{"formula": "AuAg3Sn4", "sg": "P2/m", "xc": "DFT-PBEsol", "density [g/cm³]": 9.217, "mean distance to the nearest neighbour [Å]": 2.804, "lattice constant a [Å]": 5.539, "lattice constant b [Å]": 4.375, "lattice constant c [Å]": 7.401, "β of the conventional cell [°]": 90.04}
{"formula": "AgCuSn8", "sg": "C222", "xc": "DFT (r2SCAN)", "density of states within about 0.2 eV of the Fermi level [states/eV per atom]": 0.439}
{"formula": "SiC (silicon carbide)", "sg": "P63/mmc", "xc": "GFN1-xTB (tight binding)", "energy relative to the P3m1 structure [meV/atom]": 855.9}
{"formula": "TaMo3Te8", "case": "isolated sheet", "xc": "DFT-PBEsol", "density of states within about 0.2 eV of the Fermi level [states/eV per atom]": 0.550}
{"formula": "ZnSc2PbO6", "sg": "P-6m2", "xc": "DFT-PBEsol", "remark": "doubtful", "density of states within about 0.2 eV of the Fermi level [states/eV per atom]": 0.098}
{"formula": "WMoSe4", "case": "sheet, +2.25% uniaxial strain along a shortest lattice vector, other dimensions held", "xc": "hybrid DFT (HSE06)", "calculated smallest direct gap [eV]": 2.004}
{"formula": "In3AsSb2", "sg": "I-4m2", "case": "under biaxial strain of +1.5% in the (100) plane", "xc": "DFT-PBEsol", "energy relative to the unstrained cell [meV/atom]": 3.870, "mean in-plane stress, positive in tension [GPa]": 1.287}
{"formula": "Ga5AlN6", "sg": "P3m1", "xc": "GLLB-SC", "hole mass (harmonic mean over directions) [m_e]": 0.570}
{"formula": "In2GaAl3P6", "sg": "Cm", "xc": "PET-MAD-S 1.6 (machine-learned potential)", "formation energy [eV per atom]": -0.56}
{"formula": "ordered Si0.5Sn0.5", "sg": "Pm-3m", "xc": "r2SCAN+rVV10", "remark": "doubtful", "density of states within about 0.2 eV of the Fermi level [states/eV per atom]": 0.503}
{"formula": "CuInW2O8", "sg": "C2/c", "xc": "AM05", "volume [Å³ per atom]": 11.6, "experiment": "volume = 11.68 Å³/atom (diffraction)"}
{"formula": "BC8 carbon", "case": "under biaxial strain of -2.4% in the (110) plane", "xc": "rSCAN", "hole mass (harmonic mean over directions) [m_e]": 0.459, "experiment": "unstrained C (diamond, Fd-3m): hole mass = 1.1 m_e (300 K)"}
{"formula": "PbZrO3", "sg": "Amm2", "case": "+1.2% biaxial strain in the (001) plane", "xc": "DFT-PBE", "lattice constant a [Å]": 4.213, "lattice constant b [Å]": 5.996, "lattice constant c [Å]": 6.016, "density [g/cm³]": 7.571, "mean distance to the nearest neighbour [Å]": 2.117, "shortest distance from Zr to its first shell of neighbours [Å]": 2.032, "experiment": "PbZrO3 (Amm2): a = 4.134, b = 5.89, c = 5.897 Å (diffraction, on the paper's own axes); unstrained PbZrO3 (Pbam): density = 8.3 g/cm³"}
{"formula": "ordered V5Sn1.5Si1.5", "sg": "P-62m", "xc": "DFT (r2SCAN)", "formation energy [eV per atom]": -0.15}
{"formula": "B2 cesium bromide", "xc": "DFT (LDA)", "remark": "without LO-TO splitting", "highest zone-center phonon [cm⁻¹]": 81, "experiment": "highest zone-centre phonon = 76.39 cm⁻¹ (measured phonon dispersion)"}
{"formula": "MoVN2", "sg": "P4/mmm", "case": "pressurized to 2.5 GPa", "xc": "DFT-PBE", "density of states within about 0.2 eV of the Fermi level [states/eV per atom]": 0.752}
{"formula": "SnSi11", "sg": "P3m1", "xc": "DFT-PBEsol", "lowest optical phonon at the zone centre (negative if imaginary) [cm⁻¹]": 49.98}
{"formula": "TaAl", "sg": "Cmmm", "xc": "DFT (r2SCAN)", "remark": "doubtful", "mean Fermi velocity [10⁵ m/s]": 6.127}
{"formula": "KMg2Ga", "sg": "F-43m", "xc": "PET-MAD-S 1.6 (machine-learned potential)", "bulk modulus [GPa]": 24}
{"formula": "In2AsSb", "sg": "P-4m2", "xc": "MACE-MPA-0 (machine-learned potential)", "elastic constant C44 [GPa]": 26.96, "Poisson's ratio (Hill average)": 0.322, "Vickers hardness (empirical estimate) [GPa]": 2.775, "longitudinal speed of sound in a polycrystal [km/s]": 3.607, "transverse speed of sound in a polycrystal [km/s]": 1.850, "elastic Debye temperature [K]": 192.4}
{"formula": "ordered AlAs0.5Sb0.5", "sg": "P-4m2", "xc": "DFT-PBEsol", "remark": "without LO-TO splitting", "highest zone-center phonon [cm⁻¹]": 355}
{"formula": "SrFe2HfO6", "sg": "R32", "xc": "MACE-MPA-0 (machine-learned potential)", "remark": "without LO-TO splitting", "highest zone-center phonon [cm⁻¹]": 584}
{"formula": "α-quartz silica", "xc": "DFT-PBE", "remark": "doubtful: it includes the strain energy of another functional's geometry", "energy relative to the C2221 structure [meV/atom]": 8.47}
{"formula": "Cd2Zn3S3Se2", "sg": "R3m", "xc": "DFT-PBEsol", "hole mass (harmonic mean over directions) [m_e]": 0.283}